- LiCl (P63mc, hexagonal): SevenNet-l3i5 (machine-learned potential) average volume per atom 21.2 Å³ per atom; vs lab value: LiCl (Fm-3m): volume 17.00 Å³/atom (diffraction)
- GaP (P-6m2, hexagonal): PET-OMAD-S (machine-learned potential) average volume per atom 17.1 Å³ per atom; vs lab value: GaP (F-43m): volume 20.24 Å³/atom (diffraction)
- rock-salt SnAs (Fm-3m, cubic): DFT (r2SCAN) average volume per atom 23.7 Å³ per atom
- ordered CdS0.5Se0.5 (Pm, monoclinic): BLYP average volume per atom 29.6 Å³ per atom
- MoTi3N2 (Imm2, orthorhombic), under uniaxial strain of -0.75% in the [010] direction: DFT (LDA) average volume per atom 11.9 Å³ per atom
- InAl2P3 (P3m1): DFT-PBEsol average volume per atom 22.0 Å³ per atom
- Ti2O3 (R-3m): PET-MAD-S 1.6 (machine-learned potential) average volume per atom 23.8 Å³ per atom; vs lab value: Ti2O3 (R-3c): volume 10.44 Å³/atom (diffraction)
- Hf2ZrRuN4 (Pmmm), +0.8% biaxial strain in the (001) plane: DFT-PBE average volume per atom 11.5 Å³ per atom
- NiSe2 (Pa-3, cubic), +1.5% equibiaxial strain in (111): DFT-PBEsol average volume per atom 16.8 Å³ per atom; vs lab value: unstrained NiSe2 (Pa-3): volume 17.65 Å³/atom (diffraction)
- ZnPbTe2 (P-4m2, tetragonal): revPBE+D3 average volume per atom 37.8 Å³ per atom
- FeSi-type RuSi: PET-OMat-S (machine-learned potential) average volume per atom 13.3 Å³ per atom
- NiPdGe (P4/nmm, tetragonal): SCAN average volume per atom 13.3 Å³ per atom
- CoBa3Si2O8 (P-3m1, trigonal): PBE+U average volume per atom 14.6 Å³ per atom
- AlB3N4 (Pm), +2% uniaxial strain along [100]: GFN1-xTB (tight binding) average volume per atom 8.1 Å³ per atom
- SnSr2S4 (Ama2, orthorhombic), under uniaxial strain of -2% in the [100] direction: PET-OMAD-S (machine-learned potential) average volume per atom 26.0 Å³ per atom; vs lab value: unstrained SnSr2S4 (Ama2): volume 26.61 Å³/atom (diffraction)
- Cu2ZnSnSe4 (Pmm2): PET-OMat-S (machine-learned potential) average volume per atom 23.9 Å³ per atom; vs lab value: Cu2ZnSnSe4 (I-42m): volume 22.93 Å³/atom (diffraction)
- AlIn3N3Sb (Pm, monoclinic): PET-OMat-S (machine-learned potential) average volume per atom 17.8 Å³ per atom
- TiZrSr2O6 (P4mm, tetragonal), pressure: 4 GPa: rigid-ion Morse (force field) (remark: doubtful) average volume per atom 12.9 Å³ per atom
- ordered Mo0.5W0.5S2 (P-6m2, hexagonal), -1% equibiaxial strain in (0001): GFN1-xTB (tight binding) (remark: doubtful: it relaxed to a cell whose proportions differ from the given one's by over 8%) average volume per atom 17.0 Å³ per atom
- Sn2Cu3Ni2Co (Pm, monoclinic), under uniaxial strain of -1.5% in the [100] direction: DFT (r2SCAN) average volume per atom 13.1 Å³ per atom
- cubic Li3Sb: DFT (r2SCAN) average volume per atom 17.6 Å³ per atom; vs lab value: volume 17.64 Å³/atom (diffraction)
- MgTiGeO5 (Amm2), +2.4% biaxial strain in the (010) plane: SevenNet-l3i5 (machine-learned potential) average volume per atom 11.7 Å³ per atom
- Ti2ZrHfO8 (Pm, monoclinic): MACE-MPA-0 (machine-learned potential) average volume per atom 11.8 Å³ per atom
- InS (C2/m, monoclinic), +1% equibiaxial strain in (010): PBE+D3(BJ) average volume per atom 23.3 Å³ per atom; vs lab value: unstrained InS (Pnnm): volume 23.29 Å³/atom (diffraction)